B2 RhAl [Pm-3m, No. 221] was studied in SevenNet-l3i5 (machine-learned potential), where its longitudinal acoustic velocity (polycrystalline average) equals 5.766 km/s, its polycrystalline shear wave velocity equals 2.468 km/s and its Debye characteristic temperature from elastic data equals 348.1 K.

Within PBE+D3(BJ), Ba2AuInCl8 [P4mm, No. 99] (at 0.5 GPa) is found to have a mean atomic volume of 28.3 Å³ per atom.

Within GGA-PBE, a two-dimensional crystal of InSe (+2% biaxial strain in its plane) (remark: doubtful) is found to have a direction-averaged hole mass m_h (harmonic mean) of 2.681 mₑ.

Within PBEsol+D3(BJ)-ATM, ThO2 [Fm-3m] (-2% biaxial strain in the (001) plane) is found to have a lowest optical phonon frequency at Γ (imaginary shown as negative) of 311.4 cm⁻¹, a one-third of the trace of the high-frequency dielectric tensor of 4.948, a directionally averaged long-wavelength refractive index of 2.224 and a double refraction (n_e − n_o) of 0.038. In the lab, unstrained ThO2 (Fm-3m) shows an electronic permittivity of 4.3 (square of refractive index above lattice frequencies) and a refractive index of 2.17 (at 589 nm).

Ni2SiAs [Pmn2_1, No. 31] (on the lattice of Ni2GaAs) was studied in GGA-PBEsol (remark: doubtful), where its N(E_F) equals 0.467 states/eV per atom.

Within MACE-MPA-0 (machine-learned potential), SrMnCoAs2 [I-4m2] (-1.6% biaxial strain in the (001) plane) is found to have a mean atomic volume of 18.9 Å³ per atom.

Within GGA-PBEsol, AlBN2 [R3m, No. 160] (+1% uniaxial strain along [0001], other dimensions held) is found to have an E_strained − E_unstrained of 1.621 meV/atom and a uniaxial stress (+ tensile, − compressive) of 6.586 GPa.

Within MACE-MPA-0 (machine-learned potential), B2 NiAl (-1% biaxial strain in the (001) plane) is found to have a lowest optical phonon frequency at Γ (imaginary shown as negative) of 277.6 cm⁻¹.

Within GGA-PBEsol, ordered MnSe0.5Te0.5 [Cm, No. 8] (-2% biaxial strain in the (010) plane) is found to have a maximum local spin moment of 3.973 Bohr magnetons, an E_strained − E_unstrained of 3.415 meV/atom and a mean in-plane normal stress in the tension-positive convention of -1.032 GPa.

CsCl-type CsAu [Pm-3m, No. 221] was studied in r2SCAN+D3(BJ), where its direction-averaged hole mass m_h (harmonic mean) equals 0.189 mₑ.

Within RPBE, ordered Rb0.6Na0.4Br [I4/mmm, No. 139] (+3% biaxial strain in the (001) plane) is found to have a direction-averaged hole mass m_h (harmonic mean) of 2.311 mₑ, an E_strained − E_unstrained of 5.650 meV/atom and a mean in-plane normal stress in the tension-positive convention of 0.674 GPa.

Within PBE+D3(BJ), FeI2 [P4/mmm] (on the lattice of CuI2) is found to have an average nearest-neighbor distance ⟨d_NN⟩ of 2.593 angstrom and a mean bond length between the Fe site and its 4 nearest neighbours of 2.593 angstrom.

Pb3ZrTi2O9 [Pm] was studied in GGA-PBEsol, where its calculated E_g^dir equals 2.247 eV.

Within GGA-PBE, In2GaAlS6 [Cm] is found to have an electron band mass of 0.45 mₑ.

Within PBEsol+D3(BJ), SiGe5N8 [Pm] (+1.5% biaxial strain in the (001) plane) is found to have a direction-averaged hole mass m_h (harmonic mean) of 1.295 mₑ.

Within Stillinger-Weber (force field), Cd4SSeTe2 [Pm, No. 6] (at 1.5 GPa) is found to have a mean atomic volume of 29.0 Å³ per atom.

La3FeAl2O9 [P4/mmm] (+1.6% biaxial strain in the (001) plane) was studied in GGA-PBEsol, where its calculated E_g equals 0.00 eV.

Within PBE+D2, ordered ZrSe0.5Te1.5 [P3m1, No. 156] (+4.5% shear strain between [11-20] and [0001]) is found to have a DOS near E_F (about ±0.2 eV) of 0.301 states/eV per atom.

CoPtPd2Si4 [Pm, No. 6] (+1.5% uniaxial strain along [001]) was studied in revPBE, where its calculated E_g equals 0.00 eV.

Within GGA-PBE, B2 CoAl [Pm-3m, No. 221] is found to have a bulk modulus of 179 GPa. In experiments on it, the bulk modulus is 162 GPa (CsCl type).

Within LDA, lautite (CuAsS) [Pnma, No. 62] (-1% biaxial strain in the (001) plane) is found to have a mean atomic volume of 18.3 Å³ per atom. Measurements on unstrained CuAsS (Pnma) find a volume of 19.37 Å³/atom (diffraction).

wurtzite ZnS [P6_3mc, No. 186] (-1.5% biaxial strain in the (0001) plane, other dimensions held) was studied in PBEsol+D3(BJ), where its calculated E_g^dir equals 2.355 eV. In the lab, unstrained ZnS (2H, P63mc) shows a band gap of 3.91 eV (2 K, gap at Gamma).

Mo3ReS8 [Pmm2] (-3% biaxial strain in the (010) plane, other dimensions held) was studied in optB88-vdW, where its DOS near E_F (about ±0.4 eV) equals 0.220 states/eV per atom.

LiPF6 [R-3, No. 148] was studied in GW (G0W0@PBE), where its calculated E_g^dir equals 12.99 eV.